* AlOCl in Pmmn: LAK lattice constant a 3.161 Å, lattice constant b 3.618 Å, lattice constant c 7.848 Å [lab value: a = 3.61, b = 3.62, c = 7.67 Å (diffraction, on the paper's own axes)]
* Ni2TiIn in Fm-3m: vdW-DF2 lattice constant a 6.271 Å [lab value: a = 6.098 Å (X-ray diffraction)]
* almandine garnet Fe₃Al₂Si₃O₁₂: r²SCAN+rVV10 lattice constant a 11.484 Å [lab value: a = 11.52 Å (almandine)]
* tetragonal Heusler Rh₂FeSn: r2SCAN meta-GGA lattice constant a 4.135 Å, lattice constant c 6.998 Å [lab value: a = 4.15, c = 6.91 Å]
* orthorhombic AgNbO₃ in Pbcm, No. 57: r²SCAN+D4 lattice constant a 5.554 Å, lattice constant b 5.616 Å, lattice constant c 15.552 Å [lab value: a = 5.546, b = 5.603, c = 15.636 Å (292 K, diffraction, on the paper's own axes)]
* huntite-type YAl₃(BO₃)₄: B3LYP lattice constant a 9.313 Å, lattice constant c 7.309 Å [lab value: a = 9.287, c = 7.243 Å (X-ray powder diffraction)]
* Na7Co2O6 in C2/c: DFT (PBEsol) lattice constant a 14.707 Å, lattice constant b 5.704 Å, lattice constant c 10.439 Å, cell angle β 105.27 degrees
* Na₂In₂GeSe₆ in Cc, No. 9: HSE06 hybrid DFT lattice constant a 12.738 Å, lattice constant b 8.355 Å, lattice constant c 12.990 Å, cell angle β 108.39 degrees
* Bi₂O₂Se in I4/mmm, No. 139: r²SCAN0 lattice constant a 3.862 Å, lattice constant c 12.197 Å [lab value: a = 3.886, c = 12.207 Å (high-resolution X-ray diffraction)]
* TlTaS₃ in Pnma, No. 62: vdW-DF2 lattice constant a 9.669 Å, lattice constant b 3.624 Å, lattice constant c 14.995 Å [lab value: a = 9.228, b = 3.503, c = 14.209 Å (diffraction, on the paper's own axes)]
* BaFeF4 in Cmc21: BLYP lattice constant a 4.350 Å, lattice constant b 15.318 Å, lattice constant c 5.919 Å [lab value: a = 4.24, b = 14.873, c = 5.834 Å (diffraction, on the paper's own axes)]
* VCo₃ in P6₃/mmc, No. 194: vdW-DF-cx lattice constant a 4.917 Å, lattice constant c 11.985 Å [lab value: a = 5.032, c = 12.27 Å (diffraction)]
* RbTi2(PO4)3 in R-3c: r²SCAN0 lattice constant a 8.277 Å, lattice constant c 23.494 Å [lab value: a = 8.29, c = 23.53 Å (295 K, diffraction)]
* PbCl2-type BaBr₂: vdW-DF-cx lattice constant a 8.165 Å, lattice constant b 4.908 Å, lattice constant c 9.869 Å [lab value: a = 8.276, b = 4.956, c = 9.919 Å (diffraction, on the paper's own axes)]
* β-CdTeO₃: r²SCAN+D3 lattice constant a 7.414 Å, lattice constant b 14.496 Å, lattice constant c 11.018 Å [lab value: a = 7.458, b = 14.522, c = 11.046 Å (293 K, diffraction, on the paper's own axes)]
* tetragonal CeC₂: rev-vdW-DF2 lattice constant a 3.747 Å, lattice constant c 6.306 Å [lab value: a = 3.878, c = 6.473 Å (tetragonal)]
* K₂Si₂O₅ in Cc, No. 9: PBE+D3 lattice constant a 16.344 Å, lattice constant b 11.305 Å, lattice constant c 9.954 Å, cell angle β 115.84 degrees
* hexagonal FeGe in P6/mmm: vdW-DF3-opt2 lattice constant a 4.932 Å, lattice constant c 4.016 Å [lab value: a = 4.997 Å (hexagonal)]
* CaCuP₂O₇ in P2₁/c, No. 14: DFT (PBEsol) lattice constant a 5.232 Å, lattice constant b 8.021 Å, lattice constant c 13.218 Å, cell angle β 111.48 degrees
* (NH4)6Sb4(SO4)3F12 in P3: DFT (PBEsol) lattice constant a 17.199 Å, lattice constant c 7.480 Å [lab value: a = 17.104, c = 7.543 Å (trigonal, single crystal, 298 K, X-ray diffraction)]
* GdN in Fm3̄m, No. 225: vdW-DF2 lattice constant a 5.089 Å [lab value: a = 4.99 Å (NaCl type)]
* orthorhombic perovskite SmFeO₃: r2SCAN meta-GGA lattice constant a 5.621 Å, lattice constant b 7.695 Å, lattice constant c 5.375 Å [lab value: a = 5.591, b = 7.711, c = 5.402 Å (295 K, powder XRD, on the paper's own axes)]
* Sc5Ga3 in P63/mcm: r²SCAN0 lattice constant a 8.073 Å, lattice constant c 5.995 Å [lab value: a = 8.067, c = 6.036 Å (Si3Mn5 type)]
* Cs2PdSe8 in I41/acd: HSE06 hybrid DFT lattice constant a 15.256 Å, lattice constant c 13.465 Å